DFT (PBE) gives the (11-20) surface of CdZnSe2 (P3m1) (12.4 Å film) an ionization energy of 5.7 eV.

DFT (PBE) gives a (112̄0)-oriented surface of BAlP₂ (R3m) (slab thickness = 7.0 Å) an ionization energy of 5.4 eV.

BLYP+D3(BJ) gives a (100)-oriented surface of Zn₅Se₄Te (I4̄m2) (slab thickness = 6.1 Å) an ionization energy of 4.9 eV.

HSEsol predicts that the point defect v_Cl[0] in a sheet of TiAsCl (calculated in a cell of 36 atoms) (remark: doubtful) has an ionization energy of 4.4 eV.

r2SCAN+rVV10 predicts that a freestanding sheet of Hf₃ZrS₅Se₃ (Pm) (1-layer) has an ionization energy of 6.2 eV.

DFT (PBEsol) gives a (110)-oriented surface of boron nitride (F4̄3m) (slab thickness = 10.3 Å) an ionization energy of 6.6 eV.

DFT (PBEsol) predicts that a (112̄0)-oriented surface of GaInO₃ (R3c) (slab thickness = 10.5 Å) has an ionization energy of 7.0 eV.

HSE06 hybrid DFT gives the (11-20) surface of wurtzite AlAs (P63mc) (6.0 Å film) an ionization energy of 5.9 eV. In the lab, AlAs (F-43m) shows an ionisation energy of 6 eV.

DFT (PBE) gives a (100)-oriented surface of SnSiO₄ (P4̄2₁m) (slab thickness = 8.9 Å) an ionization energy of 7.3 eV.

HSE03 predicts that a freestanding sheet of ScSbSeTe₂ (R3m) (2-layer stack) (remark: doubtful) has an ionization energy of 4.6 eV.

r2SCAN+D3(BJ) gives a freestanding sheet of BiSbSeTe₂ (C2/m) (2-layer stack) an ionization energy of 5.1 eV.

r2SCAN meta-GGA gives the point defect Cd_Ga (site 1 of 4) in a sheet of In₂Ga₄SeS₅ (on 1 of 12 sublattice sites) (remark: doubtful) an ionization energy of 6.3 eV.

HSE06@PBE gives a (110)-oriented surface of zinc-blende ZnSe (slab thickness = 4.0 Å) an ionization energy of 6.5 eV. In the lab, it shows an ionisation energy of 6.82 eV ((110) face, photothreshold).

HSE06 hybrid DFT predicts that a freestanding sheet of WMoTe₄ (+0.8% in-plane biaxial strain) has an ionization energy of 5.2 eV.

DFT (PBE) gives a (110)-oriented surface of zinc-blende SnGe (slab thickness 11.0 Å, H-passivated) an ionization energy of 4.5 eV.

r2SCAN+rVV10 predicts that a sheet of GeBi2Te4 (R3m) (2 layers) (remark: doubtful) has an ionization energy of 4.3 eV.

BLYP gives a sheet of Ga2TeSe an ionization energy of 5.1 eV.

rSCAN predicts that a freestanding sheet of ZrSSe (P3m1) (3-layer stack) (remark: doubtful) has an ionization energy of 6.1 eV.

PBE+D3 gives a (311)-oriented surface of α-elemental tin (Fd3̄m) (slab thickness 12.0 Å, H-passivated) an ionization energy of 4.8 eV.

DFT (PBE) gives the (001) surface of Mg2ZnO3 (Immm) (18.1 Å film) an ionization energy of 4.4 eV.

DFT (PBE) gives a (112̄0)-oriented surface of GaAlNAs (P3m1) (slab thickness = 9.0 Å) an ionization energy of 4.8 eV.

DFT (PBE) gives a (100)-oriented surface of t-zirconium(IV) oxide (slab thickness = 3.6 Å) an ionization energy of 6.1 eV.

DFT-LDA predicts that a (0001)-oriented surface of beta-trisilicon tetranitride (slab thickness = 7.3 Å) has an ionization energy of 6.0 eV.

DFT (PBE) predicts that a (112̄0)-oriented surface of CdHgSSe (R3m) (slab thickness = 4.3 Å) has an ionization energy of 5.7 eV.

DFT-LDA predicts that a (110)-oriented surface of zinc-blende ZnS (slab thickness = 7.6 Å) has an ionization energy of 6.1 eV. Measurements on it find an ionisation energy of 7.5 eV ((110) face, photoemission).

PBE+D3(BJ) predicts that a freestanding sheet of CuTeBr (Fddd) (1-layer) has an ionization energy of 5.0 eV.

DFT (PBE) predicts that a (010)-oriented surface of Ge₅STe₄ (Cm) (slab thickness = 4.1 Å) has an ionization energy of 4.5 eV.

HSE06 hybrid DFT gives a (100)-oriented surface of InAl₂Sb₃ (I4̄m2) (slab thickness = 11.1 Å) an ionization energy of 5.1 eV.

HSE06@PBE gives a (112̄0)-oriented surface of beta-potassium bismuth disulfide (slab thickness = 8.2 Å) an ionization energy of 4.9 eV.

DFT (PBE) predicts that a (112̄0)-oriented surface of AlHfN₂F (P6̄m2) (slab thickness = 6.6 Å) has an ionization energy of 4.4 eV.

DFT-LDA gives a (0001)-oriented surface of β-trigermanium tetranitride (P6₃/m) (slab thickness = 4.6 Å) an ionization energy of 6.2 eV.

vdW-DF-C09 gives a (101̄0)-oriented surface of NaLaTe₂ (R3̄m) (slab thickness = 6.6 Å) an ionization energy of 4.2 eV.